Calculated properties

We ran LDA on SrSiF₆ in Fm3̄m, cubic (remark: without LO-TO splitting) and found that its highest phonon wavenumber at q = 0 (without LO–TO splitting) is 724 cm^-1. We ran optB86b-vdW on Pd₂Ta in I4/mmm, tetragonal (remark: doubtful: it includes the strain energy of another functional's geometry) and found that its formation energy from the elements is -0.45 eV per atom. We ran PET-OMAD-S (machine-learned potential) on Sn in Cmcm and found that its VRH shear modulus G is 13.69 GPa, its Young's modulus (Voigt–Reuss–Hill average) is 36.31 GPa, its Poisson's ratio from the Hill-averaged bulk and shear moduli is 0.326, its estimated Vickers hardness (empirical correlation) is 2.067 GPa, its aggregate compressional wave velocity VP is 3.181 km/s and its speed of sound (shear waves, polycrystal) is 1.617 km/s. Experiment gives Sn (I41/amd) a Poisson's ratio of 0.33 (293 K, annealed), a Vickers hardness of 7.2 kgf/mm² (polycrystal, 99.8% Sn, cast), a longitudinal speed of sound of 3.32 km/s (298 K) and a transverse speed of sound of 1.67 km/s (298 K). Experiment gives Sn (tetragonal (white tin), I41/amd) a Young's modulus of 53 GPa. Experiment gives Sn (β (tetragonal), I41/amd) a shear modulus of 20.6 GPa. We ran r2SCAN on PbSrBa₂Te₄ in P2/m, monoclinic and found that its hole effective mass (harmonic mean over directions) is 0.640 m_e. When ZrRb₂ClI₅ in I4mm, tetragonal is calculated with PET-MAD-S 1.6 (machine-learned potential), the formation energy from the elements is -1.69 eV per atom. When Co₂SbAsS₂ in P2₁, monoclinic is calculated with HISS, the computed electronic band gap is 1.82 eV. When PbSnTl₂S₃ in Cm, monoclinic is calculated with HSE06, the computed electronic band gap is 0.72 eV. When WH in P6₃/mmc, hexagonal ((0001) in-plane biaxial strain of -4.5%, no out-of-plane cell relaxation) is calculated with MACE-MPA-0 (machine-learned potential), the strain-induced change in total energy is 93.90 meV/atom and the direction-averaged in-plane stress σip (positive for tension) is -40.42 GPa. When V in Im3̄m, cubic (-1.5% strain applied along the [111] axis) is calculated with r2SCAN, the atomic volume is 13.2 Å³ per atom. In experiments on unstrained V (Im-3m), the volume is 13.88 Å³/atom (diffraction). When ZnInAl3 in Cm is calculated with PET-OMAD-S (machine-learned potential) (remark: doubtful), the VRH shear modulus G is 20.21 GPa, the Young's modulus (Voigt–Reuss–Hill average) is 54.63 GPa, the Poisson's ratio from the Hill-averaged bulk and shear moduli is 0.351, the aggregate compressional wave velocity VP is 4.408 km/s, the speed of sound (shear waves, polycrystal) is 2.111 km/s and the Debye temperature ΘD from the average sound velocity is 264.3 K. When SrRaBr₄ in R3̄m, rhombohedral is calculated with HSE06, the computed minimum vertical band gap is 5.571 eV. When AgPd₂Lu in P4/mmm, tetragonal is calculated with r2SCAN, the N(E) within ~0.2 eV of EF is 0.415 states/eV per atom and the mean Fermi speed is 3.019 10⁵ m/s.